Within revPBE, Ru2Pt2GeSi3 [Pm] (remark: doubtful: it includes the strain energy of another functional's geometry) is found to have a formation energy of -0.6 eV/atom.
Within r2SCAN, HfCo2 [Fd-3m] is found to have a volume of 13 Å³/atom. Experimentally, HfCo2 (Fd-3m) has a volume of 13.68 Å³/atom (diffraction).
Within PBEsol, beta-magnesium arsenide [P-3m1] is found to have a volume of 21 Å³/atom. In experiments on Mg3As2 (Pn-3m), the volume is 22.70 Å³/atom (diffraction).
hexagonal-diamond Ge [P63/mmc] was studied in PET-OMat-S (machine-learned potential), where its volume equals 24 Å³/atom. As measured, Ge (Fd-3m) has a volume of 22.63 Å³/atom (298 K, diffraction).
Li2AgAuPd2O4 [Pmm2] (SL with (m, n) = (2, 2)) was studied in SevenNet-0 (machine-learned potential), where its formation energy equals -0.7 eV/atom.
Within PBE+D3(BJ), a 2D form of Al2SeS (remark: doubtful) is found to have an electron affinity of 4.0 eV.
CsKSn2P2 [P3m1] (SL with (m, n) = (1, 1)) was studied in LDA, where its calculated band gap equals 0.5 eV.
Within PBEsol, CdHgSe2 [P3m1] (SL with (m, n) = (2, 2)) is found to have a density of 6.846 g/cm³, a mean distance to the nearest neighbour of 2.644 Å, a lattice constant a of 4.323 Å, a lattice constant c of 14.12 Å, a mean distance from Cd to its 4 nearest neighbours of 2.637 Å and a mean distance from Hg to its 4 nearest neighbours of 2.657 Å.
PtPdGe2 [Pmc21] was studied in PET-OMat-S (machine-learned potential), where its volume equals 17 Å³/atom.
CuRuRhNiAl4 [Pm] (SL with (m, n) = (2, 2)) was studied in LDA, where its density of states within about 0.4 eV of the Fermi level equals 0.350 states/eV per atom.
alpha-iron was studied in LDA, where its density of states within about 0.4 eV of the Fermi level equals 0.952 states/eV per atom, its spin polarisation near the Fermi level equals 34.18 % and its largest spin moment on one atom equals 2.125 μB. Experimentally, it has an ordered moment of 2.2 μB (for Fe, by neutron scattering).
A 2D form of germanium selenide (bilayer, parallel stacking, Ge over Se) was studied in r2SCAN (remark: doubtful), where its ionization energy equals 6.1 eV.
Within optB88-vdW, MnP-type PdGe [Pnma] is found to have a formation energy of -0.4 eV/atom.
A 2D form of WSSe (bilayer, parallel stacking, S over W) was studied in PBE+D3(BJ), where its calculated smallest direct gap equals 1.256 eV.
HfNbVTiSi8 [Cm] (1 + 1 superlattice) was studied in PBEsol, where its formation energy equals -0.5 eV/atom.
Within PET-OMat-S (machine-learned potential), rocksalt mercuric oxide is found to have a volume of 15 Å³/atom. Measurements on HgO (Imm2) find a volume of 16.13 Å³/atom (diffraction).
Within PBE, Ni7Sn2Si2 [P3m1] (4 + 4 superlattice) is found to have a calculated band gap of 0.0 eV.
HfTiV2C2N2 [P4/mmm] (2 + 2 superlattice) was studied in PBE (remark: doubtful: it includes the strain energy of another functional's geometry), where its formation energy equals -0.9 eV/atom.
Within r2SCAN+D4, a sheet of In2SeS (two layers, parallel, Se over S) (remark: doubtful) is found to have an ionization energy of 6.4 eV.
Within HSE06, Cd2ZnHgSe2Te2 [Pm] (SL with (m, n) = (1, 1)) is found to have a calculated band gap of 0.8 eV.
Within LDA, a sheet of SnSTe (two layers, parallel, Te over Sn) (remark: doubtful) is found to have a work function of 5.7 eV.
Cd3HgSe2Te2 [P3m1] was studied in Stillinger-Weber (force field), where its shear modulus (Hill average) equals 22.25 GPa, its Young's modulus (Hill average) equals 57.69 GPa, its elastic constant C11 equals 77.69 GPa, its elastic constant C12 equals 32.77 GPa, its elastic constant C13 equals 30.13 GPa and its elastic constant C33 equals 83.42 GPa.
AlInGa2Sb4 [P3m1] (1 + 1 superlattice) was studied in HSE06, where its calculated band gap equals 0.2 eV.
Within PBEsol, Ag2GaAlSe4 [I-4] is found to have a lattice constant a of 5.914 Å, a lattice constant c of 11.06 Å, a density of 5.393 g/cm³, a mean distance to the nearest neighbour of 2.458 Å and a mean distance from Se to its 4 nearest neighbours of 2.510 Å.